First-principles data

Formula, Symmetry, Case, Method, G-modulus [GPa], Young modulus [GPa], experimental value
La2B7C, P4bm, no spin, DFT (PBE), 165, 380, -
cubic PdHg4, "Im-3m, no. 229", no spin, r²SCAN+rVV10, 31, 80, -
TaW2B2C, Cmmm, -, DFT (r2SCAN), 192, 487, -
Sc3Ni2PdAl3, P-62m, -, DFT (r2SCAN), 38, 103, -
L12 NbRu3, "Pm-3m, no. 221", -, DFT (PBE), 128.5, 333, -
BaSr2UO6, Pc, -, DFT (r2SCAN), 42, 110, -
MgNiO2, R-3m, -, DFT (r2SCAN), 118, 294, -
orthorhombic V2IrB2, "Cmmm, no. 65", -, DFT (r2SCAN), 174, 437, -
Al3P3N8, R-3m, -, DFT (PBE), 234.5, 543, -
orthorhombic TlSnF3, "Cmcm, no. 63", -, r²SCAN+rVV10, 13, 32, -
orthorhombic TbCrB4, "Cmmm, no. 65", -, DFT (PBE), 202.9, 460, -
tetragonal Mo4NiSiB2, "I4/mcm, no. 140", -, DFT (r2SCAN), 113.3, 299, -
monoclinic Sb2C6AsF9, "Pm, no. 6", -, r²SCAN+rVV10, 30, 75, -
orthorhombic VMo2Si6, "Fmmm, no. 69", no spin, DFT (r2SCAN), 168, 397, -
hexagonal BaZnGe, "P63/mmc, no. 194", -, DFT (r2SCAN), 33, 80, -
tetragonal Li2CuAg2Al, "I4/mmm, no. 139", -, DFT (r2SCAN), 28, 73, -
orthorhombic LuCoC2, "Amm2, no. 38", -, DFT (r2SCAN), 108, 272, -
trigonal MoAl5B2C2, "P3m1, no. 156", -, DFT (r2SCAN), 120, 289, -
hexagonal NaCuSe, "P63/mmc, no. 194", -, DFT (r2SCAN), 24, 61, -
ErAl3O6, C2/c, -, DFT (PBE), 81, 205, -
monoclinic Na2V4O11, "C2/m, no. 12", -, r²SCAN+rVV10, 38, 98, -
hexagonal GdTaB4, "P6/mmm, no. 191", -, DFT (r2SCAN), 219, 498, -
CrNbO4, I41md, -, DFT (r2SCAN), 107, 277, "CrNbO4 (alloy, P42/mnm): shear modulus = 100 GPa, Young's modulus = 253 GPa"
monoclinic ThTl2Po3, "C2/m, no. 12", -, r²SCAN+rVV10, 14.9, 38.3, -
Tc2OsRh2, R3m, -, DFT (r2SCAN), 182, 460, -
monoclinic NiGaO(PO4), "C2/m, no. 12", -, DFT (r2SCAN), 53, 134, -
MgHf4S5, P63/mmc, -, DFT (r2SCAN), 94, 230, -
orthorhombic Lu3Zn11, "Immm, no. 71", -, DFT (r2SCAN), 40.2, 105, -
orthorhombic YCo2B6, "Cmmm, no. 65", -, DFT (r2SCAN), 160, 388, -
calcite-type iron borate, "R-3c, no. 167", -, r²SCAN+U, 103.6, 264, "shear modulus = 115.1 GPa (trigonal, 298 K, Hill average of single-crystal stiffnesses, Brillouin scattering)"
tetragonal CaBe2Ge2, "P4/nmm, no. 129", -, DFT (PBE), 52, 126, -
cubic Cs2RbBiF6, "Fm-3m, no. 225", -, DFT (r2SCAN), 7, 19, -